## α-zirconium
PBEsol+SOC results
V/N: 22.5 Å^3/atom
experimental value: volume 23.28 Å³/atom (diffraction)